According to r2SCAN+rVV10, the (312) surface of Mg4NiRh (space group I422) (no spin) has a surface energy σ of 1.41 J m⁻².
At the DFT (r2SCAN) level, the (20-21) surface of HoY3 (space group P63/mmc) shows a surface energy σ of 1.02 J m⁻².
According to a search for surface states (r2SCAN+rVV10), ZnGeAsP (space group Cc, no. 9) (face: (0 1 0)) (remark: may differ on a face or cut of like energy) has a computed energy range of the band gap covered by surface states of 0.56 eV, a computed extent of occupied surface states into the band gap of 0.00 eV and a computed extent of unoccupied surface states into the band gap of 0.56 eV.
At the DFT (r2SCAN) level, GdCl3 (space group Cmcm, no. 63) shows a formation energy from the elements of -2.60 eV per atom. As measured, GdCl3 (P63/m) has a formation enthalpy of -1008 kJ/mol (298 K).
According to DFT (PBEsol), BaSrZrNbO6 (space group F-43m) has a surface energy of the most stable facet and termination of 0.53 J m⁻² and a work function ϕ of the energetically favoured termination of the easiest-to-form crystal face of 1.41 eV.
According to r2SCAN+rVV10, against HSE06's band edges, a cobalt-on-gallium substitution in Ag2Ga2Te3S (space group C2, no. 5) has an acceptor charge transition level referenced to the VBM of 0.32 eV and a distance of the deepest charge transition level from the closer band edge of 0.32 eV.
According to RPA, on RPBE's structures, the (0001) facet of Nb2C (space group P-3m1, no. 164) (sites: 1) has a hydrogen adsorption energy in the random phase approximation of -1.26 eV.
According to r2SCAN+rVV10, Cu6InGe (space group Pmm2) has a K0 of 141 GPa.
At the HSE06+D3 level, hexagonal GaTe (space group P6_3/mmc, no. 194) shows a computed lowest direct bandgap of 1.46 eV, a bandgap calculated with spin–orbit coupling (SOC) of 0.48 eV, a mass density of 5.69 g/cc and an energy above the convex hull of competing phases of 7 meV/atom. In the lab, GaTe (P63/mmc) shows a smallest direct gap of 1.45 eV (film, optical transmission). In the lab, GaTe (monoclinic, C2/m) shows a density of 5.44 g/cm³.
At the DFT (r2SCAN) level, the (31-1) surface of Zr2Ta2C3 (space group C2/m) shows a surface energy σ of 2.07 J m⁻².
At the hybrid DFT (HSE06) level, Sr3La4O9 (space group Cc) shows a computed energy band gap of 5.34 eV.
According to DFT (r2SCAN), Li2SmAu3 (space group P4/mmm) has a K0 of 65 GPa.
According to r2SCAN+rVV10, HgBiAs (space group Pmn2_1, no. 31) has a magnetic moment per atom of 0.00 Bohr magnetons per atom.
According to DFT (r2SCAN), Nb2MnFe3 (space group P63/mmc) has a mass density of 8.22 g/cc, an energy above the convex hull of competing phases of 36 meV/atom, a cohesive energy Ec of 5.05 eV per atom and a N(EF) of 0.76 per eV per atom.
According to r2SCAN+U, CaLaGaMoO6 (space group Pc, no. 7) has a volume per atom of 12.0 Å^3/atom.
At the DFT (r2SCAN) level, Sr2Ir3O8 (space group R-3m, no. 166) shows a K0 of 128 GPa.
According to hybrid DFT (HSE06), AgMg2InSe4 (space group Pmn21) has a volume per atom of 27.3 Å^3/atom.
At the DFT (r2SCAN) level, SrAcZn2 (space group Fm-3m, no. 225) shows a K0 of 37 GPa.
According to DFT (r2SCAN), the (110) facet of LaCo3Si2 (space group Imma, no. 74) (spin polarization neglected) has an E_vac − EF of 3.88 eV.
At the DFT (r2SCAN) level, the (111) facet of Ga4SiS4 (space group Pa-3, no. 205) shows an ionization potential of 6.03 eV.
At the r2SCAN+rVV10 level, a neutral indium vacancy defect in Bi2In2Se5 (space group P-3m1, no. 164) (In-rich limit) shows a formation energy E_f of 0.20 eV.
According to r2SCAN+rVV10, YZnSn2 (space group P4/nmm, no. 129) has a formation energy from the elements of -0.52 eV per atom.
At the r2SCAN+U level, Zr7WMo8O32 (space group I-42m) shows a maximum magnetic moment on an individual atom of 1.32 μ_B, a saturation magnetization of 0.42 T and an energy by which FM order is favored over the best competing order of 2 meV per magnetic atom.
At the DFT (r2SCAN) level, Cu4Al3 (space group R-3, no. 148) shows a root mean square Fermi velocity of 10.89 10⁵ m/s.